S in No. 14, uniaxial strain ∥ [001]: -3.6%, transverse dimensions constant / r2SCAN+D3(BJ) / CBM effective mass 0.76 m₀
In2Ga3P5 in No. 44 / DD-RSH-CAM / calculated smallest direct gap 1.944 eV [measured: Ga0.6In0.4P (alloy, F-43m): optical gap 1.85 eV (approximate, 3.5-4 nm film made by ion implantation on GaP(111), optical absorption)]
Cu7Al in No. 139 / PBEsol / ρ 8.417 g cm⁻³ / average distance from each atom to its closest neighbor 2.520 Å / a-axis lattice constant 3.599 Å / unit cell dimension c 14.38 Å / ⟨d⟩ from the Cu site to its 12 NNs 2.542 Å
β-InSe / r2SCAN+D3(BJ) (remark: without LO-TO splitting) / ω_max(Γ) 228 cm⁻¹ [measured: highest zone-centre phonon 226.7 cm⁻¹ (single crystal, Raman)]
LaAg2BiO2Se2 in P4mm / LAK / V/N 20.9 Å3/atom
InAl3As2P2 in No. 156 / HSE06 / calculated smallest direct gap 2.404 eV / harmonic mean of the directional hole effective masses 0.327 m₀
NiZrGeAs in No. 129, shear strain of +0.75% between the [110] and [001] directions / PBEsol / net magnetic moment μ 0.04 μB per atom
C3IN in No. 11, in the unit cell of C3BrN / vdW-DF-C09 (remark: doubtful) / harmonic mean of the directional hole effective masses 0.920 m₀
ZrTa2Ti3Sn3 in No. 38 / PET-MAD-S 1.6 (machine-learned potential) / heat of formation -0.20 eV/atom
Nb2MoRu in No. 123 / PET-MAD-S 1.6 (machine-learned potential) / heat of formation -0.26 eV/atom
Ta2W9Mo in No. 164, ε_biax = -0.8% in the (11-20) plane / r2SCAN / V/N 16.1 Å3/atom
As4SeO7 in No. 2 / MACE-MPA-0+D3(BJ) (machine-learned potential) (remark: without LO-TO splitting) / ω_max(Γ) 916 cm⁻¹
Zr3SiN in Cmcm / r2SCAN / electronic density of states near the Fermi level (within about 0.2 eV) 0.426 states/eV per atom
Sr3NiN2O in No. 123, ε_biax = -0.75% in the (001) plane / PBEsol / largest atomic spin magnetic moment 0.927 μB / strain energy Es 1.187 meV atom⁻¹ / ⟨σ∥⟩ (tension positive) -1.352 GPa
MnRu3Ga4 in No. 123 / PET-OMat-S (machine-learned potential) / heat of formation -0.23 eV/atom
Ga2AlN2P in No. 156, 10 GPa / r2SCAN / V/N 13.0 Å3/atom
TlRuCrO6 in P-31m / r2SCAN / heat of formation -1.32 eV/atom
Pb4SnSe3Te2 in No. 160 / PBEsol / calculated smallest direct gap 0.171 eV
InAl2 in I4/mmm / MACE-MPA-0 (machine-learned potential) / Voigt–Reuss–Hill shear modulus 9.44 GPa / Hill-averaged Young's modulus 26.59 GPa / single-crystal elastic constant C11 59.43 GPa / single-crystal elastic constant C12 43.50 GPa / single-crystal elastic constant C13 40.96 GPa / single-crystal elastic constant C33 64.60 GPa
CsIBr6 in No. 2 / WC (remark: doubtful: it includes the strain energy of another functional's geometry) / heat of formation -0.71 eV/atom
HfFePb2O6 in No. 225 / LDA / net magnetic moment μ 0.20 μB per atom
Cs2TlCl5 in I4mm / AM05 / calculated band gap 2.39 eV
BaSr2Ti3O9 in No. 164, ε_[11-20] = +0.8%, uniaxial / mBJ / harmonic mean of the directional hole effective masses 1.352 m₀
MnBGe in P21/m / PET-OMat-S (machine-learned potential) (remark: without LO-TO splitting) / ω_max(Γ) 697 cm⁻¹
LaRuSbO6 in No. 149 / r2SCAN / largest atomic spin magnetic moment 1.544 μB
CdS in R3m, -1.5% uniaxial strain along [1-100] / PBEsol / harmonic mean of the directional hole effective masses 0.319 m₀ / strain energy Es 0.943 meV atom⁻¹ / stress along the uniaxial loading direction (positive for tension) -0.717 GPa [measured: unstrained CdS (wurtzite, P63mc): hole mass 0.8 m_e]
CoMoAs2 in No. 194 / r2SCAN / single-crystal elastic constant C33 338.5 GPa / single-crystal elastic constant C44 141.8 GPa / ν (Hill average) 0.263 / polycrystalline longitudinal elastic wave velocity vl 6.157 km/s / vt (polycrystal) 3.493 km/s / Debye temperature (elastic) 470.7 K
Heusler Co2MnGa, ε_biax = +3.6% in the (001) plane / PBEsol+DMFT / maximum long-time d-shell magnetic moment in the paramagnetic phase 3.252 μB / maximum instantaneous local moment of a d shell 3.473 μB
L10 NbIr, ε_biax = -2.4% in the (100) plane / MS2 / electronic density of states near the Fermi level (within about 0.2 eV) 0.781 states/eV per atom / mean magnitude of the group velocity on the Fermi surface 6.255 10⁵ m/s
PbCd4S5 in Imm2 / PBEsol / calculated band gap 1.51 eV
Fe2Si in No. 164, spin-unpolarized / RPA@PBEsol (remark: doubtful: it includes the strain energy of another functional's geometry) / E − EFM (reference started ferromagnetic) 209.3 meV per Fe atom
Ba3V2O3S4 in P63 / CHGNet 0.3.0 (machine-learned potential) / V/N 23.0 Å3/atom [measured: volume 22.12 Å³/atom (293 K, diffraction)]